{"compound": "monoclinic Cs₅Nb₁₂O₃₂", "space_group": "No. 10", "method": "r²SCAN", "density [g/cm³]": 4.69, "energy above competing phases [meV/atom]": 28, "cohesive energy [eV/atom]": 6.32, "states at Fermi level [per eV per atom]": 0.11}
{"compound": "monoclinic Tb₂O₃ (terbium(III) oxide)", "space_group": "No. 12", "experiment": "bulk modulus 133 GPa (powder, synchrotron XRD)", "method": "r²SCAN", "bulk modulus [GPa]": 157}
{"compound": "triclinic Zr₆SiBr₈Cl₄", "space_group": "No. 2", "method": "r²SCAN", "formation energy [eV/atom]": -1.6}
{"compound": "monoclinic MgZnPN₃", "space_group": "No. 9", "system": "ion: Mn2+, site: Zn", "method": "r²SCAN+U, scaled to measurement", "energy of Mn²⁺'s emission from r2SCAN+U [eV]": 1.89}
{"compound": "orthorhombic MgMoTeO₆ (magnesium telluromolybdate)", "space_group": "No. 18", "method": "DD-r²SCANH with spin-orbit coupling", "calculated band gap [eV]": 5.0}
{"compound": "monoclinic Cs₂NiTeS₂", "space_group": "No. 11", "method": "r²SCAN+rVV10", "net magnetic moment [μB/atom]": 0.0}
{"compound": "orthorhombic Sr₃SnH₂", "space_group": "No. 63", "method": "r²SCAN+rVV10", "volume [Å³/atom]": 27}
{"compound": "hexagonal NdPtSb", "space_group": "No. 186", "method": "r²SCAN", "shear modulus [GPa]": 39, "Young's modulus [GPa]": 103}